DFT results

Compound & Space group & Theory & V/N [Å^3/atom] & experiment \\
\hline
weberite-type NbLa$_{3}$O$_{7}$ & No. 62 & HSE06 & 15 & volume = 14.94 Å³/atom (diffraction) \\
W$_{7}$Nb$_{2}$C$_{8}$O$_{2}$ & No. 160 & r²SCAN & 11 & - \\
Al$_{2}$Os$_{2}$Th$_{3}$Ho$_{5}$ & No. 216 & r²SCAN & 26 & - \\
BaSrCaH4F2 & I4mm & r²SCAN & 17 & - \\
ZnPtIr$_{2}$Ti$_{2}$ & No. 12 & PBEsol & 14 & - \\
In & I4/mmm & r²SCAN & 26 & volume = 26.02 Å³/atom (diffraction) \\
Ni6Au11Ge7 & P21 & r²SCAN & 16 & - \\
Ba$_{2}$TeO$_{5}$ & No. 62 & r²SCAN & 16 & - \\
Al$_{2}$Ga$_{2}$Ti & No. 139 & r²SCAN & 16 & - \\
Sr2CaO3 & P-3m1 & r²SCAN+rVV10 & 16 & - \\
TiTa3C4 & Pm-3m & r²SCAN & 11 & - \\
Nb$_{2}$AgSe$_{4}$ & No. 63 & r²SCAN & 23 & - \\
La$_{2}$LiAsO$_{6}$ & No. 148 & HSE06 & 11 & - \\
MgCa$_{4}$Te$_{2}$Se$_{3}$ & No. 44 & r²SCAN & 27 & - \\
MgCaSe$_{2}$ & No. 166 & r²SCAN+rVV10 & 23 & - \\
Li2FeO2 & P42/nmc & r²SCAN+U & 10 & - \\